Simulation summary

Calculations on strontium incorporated on the barium sublattice in BaZnP<sub>2</sub>O<sub>7</sub> (space group P-1, #2) (1 out of 4) with r²SCAN+D4 yield a theoretical maximum gap around the Fermi energy of 5.244 eV and a theoretical energy of the lowest unoccupied state relative to the highest occupied state of 5.244 eV. With optB88-vdW, we obtain for sulfur incorporated on the oxygen sublattice (5-fold site) in palmierite-type Ba<sub>3</sub>Nb<sub>2</sub>O<sub>8</sub> (space group R-3m, #166) (S doping level: 12.5%) a theoretical maximum gap around the Fermi energy of 3.823 eV and a theoretical energy of the lowest unoccupied state relative to the highest occupied state of 3.823 eV. Calculations on 1T-TiS<sub>2</sub> with HSE06+D3(BJ) yield a theoretical maximum gap around the Fermi energy of 0.423 eV and a theoretical energy of the lowest unoccupied state relative to the highest occupied state of 0.423 eV. As measured, it has an optical gap of 0.7 eV (C6, 298 K, Ti1+xS2, x near 0). Calculations on bismuth incorporated on the selenium sublattice in a sheet of ScAgP<sub>2</sub>Se<sub>6</sub> (1 out of 18) with DFT (LDA) yield a theoretical maximum gap around the Fermi energy of 0.907 eV and a theoretical energy of the lowest unoccupied state relative to the highest occupied state of 0.000 eV. With HSE06@PBE, we obtain for a neutral vacant magnesium site (6-fold site) in Mg<sub>2</sub>SiGeO<sub>6</sub> (space group P1, #1) (periodic cell with 30 atoms) a theoretical maximum gap around the Fermi energy of 2.481 eV and a theoretical energy of the lowest unoccupied state relative to the highest occupied state of 2.481 eV. Calculations on phosphorus incorporated on the sulfur sublattice (site 2 of 4) in MgZn<sub>7</sub>S<sub>4</sub>Se<sub>4</sub> (space group Cm, #8) (1 out of 8) with GAM yield a theoretical maximum gap around the Fermi energy of 2.026 eV and a theoretical energy of the lowest unoccupied state relative to the highest occupied state of 0.000 eV. Calculations on boron incorporated on the aluminum sublattice in In<sub>3</sub>Ga<sub>3</sub>Al<sub>2</sub>P<sub>8</sub> (space group P222, #16) (1 out of 4) with r²SCAN-L yield a theoretical maximum gap around the Fermi energy of 1.525 eV and a theoretical energy of the lowest unoccupied state relative to the highest occupied state of 1.525 eV. With HISS, we obtain for a two-dimensional crystal of Sb<sub>6</sub>S<sub>4</sub>Se<sub>2</sub>Te<sub>3</sub> a theoretical maximum gap around the Fermi energy of 1.204 eV and a theoretical energy of the lowest unoccupied state relative to the highest occupied state of 1.204 eV. Calculations on Re substituting for Sr (8-fold site) in SrHfO3 (space group Cmcm) (1 in 8) with DD-RSH-CAM (remark: doubtful) yield a theoretical maximum gap around the Fermi energy of 2.972 eV. Experiment gives undoped SrHfO3 (cubic perovskite, Pm-3m) a band gap of 6.1 eV. Calculations on a neutral bismuth-on-strontium antisite defect in SrBi<sub>2</sub>ZrO<sub>6</sub> (space group R3, #146) (periodic cell with 40 atoms) with DFT-HSE06 yield a theoretical maximum gap around the Fermi energy of 1.561 eV, a theoretical energy of the lowest unoccupied state relative to the highest occupied state of 1.423 eV, a total spin moment per cell of 1 μ_B and a largest atomic spin magnetic moment of 0.198 μ_B. Calculations on Ge substituting for In in Mg2InPN4 (space group Pmn21) (1 in 8) with DFT-HSE06 yield a theoretical maximum gap around the Fermi energy of 2.077 eV, a theoretical energy of the lowest unoccupied state relative to the highest occupied state of 0.705 eV, a total spin moment per cell of 1 μ_B and a largest atomic spin magnetic moment of 0.117 μ_B. With DD-r²SCANH, we obtain for a neutral Ca vacancy (8-fold site) in CaCO3-IIIb (space group P-1) (40-atom cell) a theoretical maximum gap around the Fermi energy of 5.686 eV, a theoretical energy of the lowest unoccupied state relative to the highest occupied state of 1.975 eV, a total spin moment per cell of 2 μ_B and a largest atomic spin magnetic moment of 0.497 μ_B. Calculations on Nb substituting for Mo (site 1 of 2) in Mo2RuSe4 (space group P-1) (1 in 8) with r²SCAN+D3(BJ)-ATM yield a theoretical maximum gap around the Fermi energy of 0.518 eV and a theoretical energy of the lowest unoccupied state relative to the highest occupied state of 0.000 eV. When undoped Mo2RuSe4 (Chevrel phase, R-3) is measured, the band gap is 1.3 eV. With DFT-HSE06, we obtain for sodium incorporated on the calcium sublattice (site 1 of 2) in CaMoO<sub>4</sub> (space group C2/m, #12) (1 out of 4) a theoretical maximum gap around the Fermi energy of 3.310 eV, a theoretical energy of the lowest unoccupied state relative to the highest occupied state of 1.836 eV, a total spin moment per cell of 1 μ_B and a largest atomic spin magnetic moment of 0.404 μ_B. Experiment gives undoped CaMoO4 (I41/a) a band gap of 4.76 eV (single crystal, optical absorption edge). Calculations on AgAlS<sub>2</sub> (space group P3m1, #156) with LAK yield a theoretical maximum gap around the Fermi energy of 2.451 eV and a theoretical energy of the lowest unoccupied state relative to the highest occupied state of 2.451 eV. Measurements on AgAlS2 (I-42d) find a band gap of 3.13 eV (single crystal, room-temperature gap). Calculations on a neutral vacant oxygen site (next to 1 Ca, 3 O and 3 Rh) in Ca<sub>2</sub>Rh<sub>3</sub>AgO<sub>8</sub> (space group R3m, #160) (periodic cell with 56 atoms) with r²SCAN+D3(BJ)-ATM yield a theoretical maximum gap around the Fermi energy of 0.626 eV and a theoretical energy of the lowest unoccupied state relative to the highest occupied state of 0.213 eV. Calculations on sodium incorporated on the aluminum sublattice (1-fold site) in rhombohedral Al<sub>4</sub>C<sub>3</sub> (Na doping level: 25%) with vdW-DF3-opt1 yield a theoretical maximum gap around the Fermi energy of 2.327 eV and a theoretical energy of the lowest unoccupied state relative to the highest occupied state of 0.000 eV. Experimentally, undoped Al4C3 (R-3m) has a band gap of 3.0 eV (approximate value). Calculations on silver incorporated on the gallium sublattice in zinc-blende GaP (1 out of 27) with DFT-HSE06 (remark: doubtful: the k-mesh, or the interpolation on it, may be too coarse) yield a theoretical maximum gap around the Fermi energy of 1.460 eV, a total spin moment per cell of 2 μ_B and a largest atomic spin magnetic moment of 0.228 μ_B. As measured, undoped GaP (zinc blende, F-43m) has a band gap of 2.26 eV (indirect). Calculations on barium incorporated on the cesium sublattice in Cs<sub>2</sub>AgF<sub>5</sub> (space group P4/mmm, #123) (Ba doping level: 25%) with DFT-PBEsol (remark: doubtful: the moment doesn't fit the electron count, so bands are partly filled on this k-mesh) yield a theoretical maximum gap around the Fermi energy of 3.188 eV and a theoretical energy of the lowest unoccupied state relative to the highest occupied state of 0.000 eV. Calculations on aluminum incorporated on the gallium sublattice (site 4 of 6) in Ga<sub>6</sub>Te<sub>3</sub>SeS<sub>2</sub> (space group Cm, #8) (1 out of 18) with HSE06+D3(BJ) yield a theoretical maximum gap around the Fermi energy of 1.591 eV and a theoretical energy of the lowest unoccupied state relative to the highest occupied state of 1.591 eV. With DFT-HSE06, we obtain for RbKI2O6 (space group Pm) a theoretical maximum gap around the Fermi energy of 3.964 eV and a theoretical energy of the lowest unoccupied state relative to the highest occupied state of 3.964 eV. Calculations on niobium incorporated on the vanadium sublattice in Ca<sub>3</sub>V<sub>2</sub>O<sub>8</sub> (space group C2/m, #12) (1 out of 8) with DFT-PBEsol yield a theoretical maximum gap around the Fermi energy of 3.426 eV and a theoretical energy of the lowest unoccupied state relative to the highest occupied state of 3.426 eV. Experimentally, undoped Ca3V2O8 (R3c) has an optical gap of 3.5 eV (fundamental absorption boundary, optical absorption). With DFT-HSE06, we obtain for a neutral oxygen interstitial in NaO<sub>2</sub>Br (space group P2<sub>1</sub>/c, #14) (periodic cell with 32 atoms) a theoretical maximum gap around the Fermi energy of 3.663 eV and a theoretical energy of the lowest unoccupied state relative to the highest occupied state of 3.663 eV. Calculations on a neutral vacant oxygen site (3-fold site) in YTaO<sub>4</sub> (space group Pmn2<sub>1</sub>, #31) (periodic cell with 24 atoms) with DFT-HSE06 yield a theoretical maximum gap around the Fermi energy of 4.030 eV and a theoretical energy of the lowest unoccupied state relative to the highest occupied state of 0.575 eV. Experimentally, undoped YTaO4 (P2/c) has a band gap of 5.1 eV (powder, absorption edge and luminescence excitation). With DFT-HSE06, we obtain for Nb substituting for Sn in CaSnO3 (space group Pnma) (1 in 8) (remark: doubtful: the run may have ended in a false, metastable or unconverged electronic or spin state) a theoretical maximum gap around the Fermi energy of 4.209 eV and a theoretical energy of the lowest unoccupied state relative to the highest occupied state of 0.000 eV. In experiments on undoped CaSnO3 (orthorhombic perovskite, Pnma), the band gap is 4.4 eV. Calculations on a neutral vacant lead site in BaPbHf<sub>2</sub>O<sub>6</sub> (space group Amm2, #38) (periodic cell with 40 atoms) with r²SCAN+rVV10 yield a theoretical maximum gap around the Fermi energy of 4.547 eV and a theoretical energy of the lowest unoccupied state relative to the highest occupied state of 0.000 eV. With DFT-HSE06, we obtain for indium incorporated on the germanium sublattice in SnGe<sub>2</sub>SiO<sub>8</sub> (space group P2/m, #10) (1 out of 8) a theoretical maximum gap around the Fermi energy of 3.683 eV and a theoretical energy of the lowest unoccupied state relative to the highest occupied state of 0.000 eV. With DFT-HSE06, we obtain for Ge substituting for Ga in InGaPSb (space group P3m1) (25% Ge) a theoretical maximum gap around the Fermi energy of 0.409 eV and a theoretical energy of the lowest unoccupied state relative to the highest occupied state of 0.000 eV. With DFT-HSE06, we obtain for tetragonal zircon BiVO<sub>4</sub> a theoretical maximum gap around the Fermi energy of 3.872 eV and a theoretical energy of the lowest unoccupied state relative to the highest occupied state of 3.872 eV. Calculations on germanium incorporated on the phosphorus sublattice (site 2 of 2) in LiTiP<sub>2</sub>O<sub>7</sub> (space group P2<sub>1</sub>, #4) (1 out of 8) with DFT-HSE06 yield a theoretical maximum gap around the Fermi energy of 2.541 eV, a theoretical energy of the lowest unoccupied state relative to the highest occupied state of 0.465 eV, a total spin moment per cell of 3 μ_B and a largest atomic spin magnetic moment of 0.766 μ_B. Calculations on ruthenium incorporated on the tin sublattice in cubic BaSnO<sub>3</sub> (1 out of 8) with mBEEF yield a theoretical maximum gap around the Fermi energy of 1.136 eV and a theoretical energy of the lowest unoccupied state relative to the highest occupied state of 0.000 eV. As measured, undoped BaSnO3 (perovskite, Pm-3m) has a band gap of 3.1 eV. Calculations on HfCl<sub>2</sub>Br<sub>2</sub> (space group P2/c, #13) with HSE06+D3(BJ) yield a theoretical maximum gap around the Fermi energy of 4.441 eV and a theoretical energy of the lowest unoccupied state relative to the highest occupied state of 4.441 eV.